Computed values

Task: estimate the PBEsol result for orthorhombic Pb2SnS2Te [Immm] (-3% biaxial strain parallel to (001)).
Answer: atomic volume 26 Å^3/atom

Task: estimate the PBE+D3(BJ) result for Hf2VSe3Te3 [P3m1].
Answer: atomic volume 25 Å^3/atom

Q: What does HSE06 give for an atomically thin sheet of MoO3 (biaxially strained in plane by -0.8%)?
A: The calculated direct gap Eg,dir is 3.966 eV.

Task: estimate the LDA result for cubic Sn3ZnO4 [Pm-3m] (remark: doubtful: it includes the strain energy of another functional's geometry).
Answer: enthalpy of formation -1.1 eV atom⁻¹

Q: What does LDA give for cubic NaBiF6 [Fm-3m]?
A: The atomic volume is 18 Å^3/atom.
As measured, NaBiF6 (R-3) has a volume of 16.36 Å³/atom (diffraction).

Task: estimate the RPBE result for cubic LiAg7 [Fm-3m].
Answer: average DOS within approximately ±0.2 eV of the Fermi level 0.303 states/eV per atom

Task: estimate the LDA+U result for fluorite CdF2 [Fm-3m].
Answer: ν (Hill average) 0.370, longitudinal wave speed cL in a polycrystal 5.145 km/s, isotropic aggregate VS 2.334 km/s and elastic Debye temperature θD 337.4 K
When it is measured, the Poisson's ratio is 0.358 (fluorite, 295 K, Hill average of single-crystal constants, ultrasonic pulse), the longitudinal speed of sound is 4.829 km/s (fluorite, 295 K, Hill average of single-crystal constants, ultrasonic pulse), the transverse speed of sound is 2.274 km/s (fluorite, 295 K, Hill average of single-crystal constants, ultrasonic pulse) and the Debye temperature is 337 K (fluorite, from elastic constants).

Task: estimate the PBE result for cubic Cr4Ga13Si4 [F-43m].
Answer: atomic volume 16 Å^3/atom

Task: estimate the PBE result for tetragonal SrFe2HfO6 [P4/mmm].
Answer: calculated band gap Eg 0.0 eV

Task: estimate the PW91 result for cubic LaAlO3 [Pm-3m] (under uniaxial strain of -0.8% in the [111] direction).
Answer: atomic volume 11 Å^3/atom
When unstrained LaAlO3 (Pm-3m) is measured, the volume is 11.11 Å³/atom (diffraction).

Q: What does PBE give for hexagonal Mn3Ni3SbP2 [P-6] (keeping the Mn3Ni3AsP2 lattice)?
A: The mean NN distance is 2.298 angstrom and the mean Sb-site bond distance (CN = 3) is 2.374 angstrom.

Task: estimate the rigid-ion Morse (force field) result for TiSiO4 [Cmmm] (remark: without LO-TO splitting).
Answer: ω_max(Γ) 953 cm-1

Q: What does SevenNet-0 (machine-learned potential) give for hexagonal Li3P [P6/mmm] (remark: without LO-TO splitting)?
A: The ω_max(Γ) is 475 cm-1.

Q: What does r2SCAN give for monoclinic Zr5CN4 [C2/m] (-0.8% biaxial strain parallel to (100))?
A: The atomic volume is 12 Å^3/atom.

Q: What does PBEsol give for Li2TaNbO6 [R3] (-0.5% biaxial strain in the (0001) plane)?
A: The harmonic mean of the directional hole effective masses is 1.742 m0, the ΔE vs. the undeformed cell is 0.732 meV/atom and the average in-plane stress (tensile positive) is -1.669 GPa.

Q: What does PBEsol give for rhombohedral RuCo3Si4 [R3] (under uniaxial strain of -1.5% in the [1-100] direction)?
A: The calculated band gap Eg is 0.0 eV.

Task: estimate the PBEsol result for orthorhombic Ag6GaSn [Pmm2] (-1.5% biaxial strain parallel to (001)).
Answer: calculated band gap Eg 0.0 eV

Q: What does r2SCAN give for orthorhombic ZrPtSi [Pnma]?
A: The atomic volume is 16 Å^3/atom.
In experiments on it, the volume is 16.17 Å³/atom (295 K, diffraction).

Task: estimate the PET-MAD-S 1.6 (machine-learned potential) result for tetragonal PbGe [I-4m2].
Answer: atomic volume 26 Å^3/atom

Task: estimate the LDA result for fluorite-type CoSi2 (at 4 gigapascals).
Answer: calculated band gap Eg 0.0 eV

Q: What does PBE give for trigonal HfMoN2 [P-3m1]?
A: The atomic volume is 11 Å^3/atom.

Q: What does HSEsol give for cubic perovskite CsMgF3 (under uniaxial strain of -1.5% in the [111] direction)?
A: The calculated direct gap Eg,dir is 8.935 eV.

Q: What does LDA give for cubic Ta4GaTe4Se4 [F-43m] (remark: doubtful: it includes the strain energy of another functional's geometry)?
A: The enthalpy of formation is -0.5 eV atom⁻¹.

Task: estimate the PET-MAD-S 1.6 (machine-learned potential) result for monoclinic TaSi3CGe3 [Cm] (remark: without LO-TO splitting).
Answer: ω_max(Γ) 690 cm-1